Computed values

With PBE, we obtain for Mn4Cs2S5 (C2/m) a largest atomic moment of 3.50 μB and a magnetisation of 0.00 T. Calculations on CrSeCl (I41md) with r2SCAN yield a largest atomic moment of 2.96 μB and a magnetisation of 0.53 T. With r2SCAN, we obtain for PdHgK2F6 (Fm-3m) a largest atomic moment of 1.31 μB, a magnetisation of 0.00 T and a lead of parallel spins over the best other order of -68 meV per magnetic atom. With r2SCAN, we obtain for ZnFe7As8 (Pbam) (remark: the magnetic order is undecided) a largest atomic moment of 2.66 μB, a magnetisation of 0.34 T, a size of the spin polarisation at Fermi level of 4 % and a lead of parallel spins over the best other order of -16 meV per magnetic atom. With r2SCAN+U, we obtain for FeClF (P42/mmc) a largest atomic moment of 3.35 μB, a magnetisation of 0.00 T and a lead of parallel spins over the best other order of -27.6 meV per magnetic atom. With r2SCAN+rVV10, we obtain for TcKO2F (I41/amd) a largest atomic moment of 1.42 μB, a magnetisation of 0.00 T and a lead of parallel spins over the best other order of -279 meV per magnetic atom. Calculations on SnHgF7 (P1) with optB86b-vdW (remark: the magnetic order is undecided) yield a largest atomic moment of 0.26 μB, a magnetisation of 0.09 T and a lead of parallel spins over the best other order of 0.8 meV per magnetic atom. With r2SCAN+U, we obtain for MoFeLiO4Cl (P21/m) a largest atomic moment of 3.39 μB, a magnetisation of 0.00 T and a lead of parallel spins over the best other order of -21 meV per magnetic atom. With r2SCAN, we obtain for TlCe (P4/mmm) a largest atomic moment of 1.29 μB, a magnetisation of 0.00 T, a size of the spin polarisation at Fermi level of 0.0 % and a lead of parallel spins over the best other order of -5 meV per magnetic atom. With r2SCAN+U, we obtain for cobalt(III) oxyfluoride (P212121) a largest atomic moment of 2.84 μB, a magnetisation of 0.00 T and a lead of parallel spins over the best other order of -174 meV per magnetic atom. In the lab, Fe8N (I4/mmm) shows an ordered moment of 2.8 μB (α'', powder, for Fe, 298 K, average over Fe sites, approximate, neutron diffraction) and a saturation magnetisation of 2.3 T (α'', 4.2 K). Calculations on α″-Fe8N with r2SCAN yield a largest atomic moment of 3.02 μB, a magnetisation of 2.43 T and a size of the spin polarisation at Fermi level of 39 %. Calculations on Mg5Ni3Mn4O7 (P4/mmm) with r2SCAN (remark: the magnetic order is undecided) yield a largest atomic moment of 3.93 μB, a magnetisation of 1.17 T, a size of the spin polarisation at Fermi level of 3 % and a lead of parallel spins over the best other order of 0.0 meV per magnetic atom. Calculations on RbCuCl3 (Pbcn) with r2SCAN yield a largest atomic moment of 0.58 μB, a magnetisation of 0.00 T and a lead of parallel spins over the best other order of -3 meV per magnetic atom. Experimentally, RbCrS2O8 (P-3) has a saturation moment per atom of 0.25 μB (powder, 1.8 K, magnetisation against field). Calculations on RbCrS2O8 (C2/m) with r2SCAN yield a largest atomic moment of 2.38 μB, a magnetisation of 0.00 T and a lead of parallel spins over the best other order of -7.8 meV per magnetic atom. With r2SCAN, we obtain for Mn3O10S2 (P-1) a largest atomic moment of 3.88 μB, a magnetisation of 0.00 T and a lead of parallel spins over the best other order of -3.9 meV per magnetic atom. With r2SCAN+U, we obtain for V3Ba2Rb2F12 (R-3m) (remark: the magnetic order is undecided) a largest atomic moment of 2.26 μB, a magnetisation of 0.12 T and a lead of parallel spins over the best other order of -20 meV per magnetic atom. With r2SCAN+rVV10, we obtain for MnCdS2 (R3m) a largest atomic moment of 4.17 μB, a magnetisation of 0.00 T and a lead of parallel spins over the best other order of -90 meV per magnetic atom. Calculations on Ni9Ti8Ge2 (P-6m2) with r2SCAN yield a largest atomic moment of 0.80 μB, a magnetisation of 0.00 T, a size of the spin polarisation at Fermi level of 0.0 % and a lead of parallel spins over the best other order of -7 meV per magnetic atom. Calculations on MnNpB4 (Cmmm) with r2SCAN yield a largest atomic moment of 2.87 μB, a magnetisation of 0.00 T, a size of the spin polarisation at Fermi level of 0.0 % and a lead of parallel spins over the best other order of -17 meV per magnetic atom. Experimentally, Fe2O3 (hematite, R-3c) has an ordered moment of 4.9 μB (for Fe, bulk). Experimentally, Fe2O3 (maghemite (γ)) has a saturation magnetisation of 0.528 T. With r2SCAN+U, we obtain for Fe2O3 (P-1) a largest atomic moment of 3.96 μB, a magnetisation of 0.00 T and a lead of parallel spins over the best other order of -175 meV per magnetic atom. With r2SCAN+rVV10, we obtain for BeNi2MnP (P4/nmm) a largest atomic moment of 3.45 μB, a magnetisation of 0.00 T, a size of the spin polarisation at Fermi level of 0.0 % and a lead of parallel spins over the best other order of -138 meV per magnetic atom. Calculations on TiVO4 (Pmc21) with r2SCAN+U yield a largest atomic moment of 0.79 μB, a magnetisation of 0.18 T and a lead of parallel spins over the best other order of 1 meV per magnetic atom. With r2SCAN, we obtain for U2AsP (R-3m) a largest atomic moment of 2.29 μB, a magnetisation of 0.00 T, a size of the spin polarisation at Fermi level of 0.0 % and a lead of parallel spins over the best other order of -10 meV per magnetic atom. With r2SCAN+U+rVV10, we obtain for TiMnLiI6 (P312) (remark: the magnetic order is undecided) a largest atomic moment of 4.63 μB, a magnetisation of 0.24 T and a lead of parallel spins over the best other order of 0.0 meV per magnetic atom. With r2SCAN+U, we obtain for Ni3Co4O9 (Imm2) a largest atomic moment of 2.70 μB, a magnetisation of 0.00 T and a lead of parallel spins over the best other order of -87 meV per magnetic atom. Calculations on Co2FeMn4 (P4/nmm) with r2SCAN yield a largest atomic moment of 3.46 μB, a magnetisation of 0.00 T and a size of the spin polarisation at Fermi level of 0.0 %. With r2SCAN, we obtain for CrNa2Se2 (C2/m) a largest atomic moment of 3.51 μB, a magnetisation of 0.00 T and a lead of parallel spins over the best other order of -11.1 meV per magnetic atom. Calculations on Li2Sc (P6/mmm) with PBE yield a largest atomic moment of 0.34 μB, a magnetisation of 0.11 T, a size of the spin polarisation at Fermi level of 11 % and a lead of parallel spins over the best other order of 4 meV per magnetic atom. Calculations on WNb3GdC5 (R3m) with r2SCAN yield a largest atomic moment of 6.90 μB, a magnetisation of 0.68 T, a size of the spin polarisation at Fermi level of 6 % and a lead of parallel spins over the best other order of 1 meV per magnetic atom. With r2SCAN, we obtain for PtFe4 (R-3m) a largest atomic moment of 3.05 μB, a magnetisation of 2.22 T, a size of the spin polarisation at Fermi level of 46 % and a lead of parallel spins over the best other order of 108 meV per magnetic atom. With r2SCAN, we obtain for Mn2Li4Sb3 (Cmc21) a largest atomic moment of 4.20 μB, a magnetisation of 0.55 T, a size of the spin polarisation at Fermi level of 100 % and a lead of parallel spins over the best other order of 14 meV per magnetic atom. Calculations on Ga5NiNp (P4/mmm) with r2SCAN yield a largest atomic moment of 3.41 μB, a magnetisation of 0.00 T, a size of the spin polarisation at Fermi level of 0.0 % and a lead of parallel spins over the best other order of -124 meV per magnetic atom.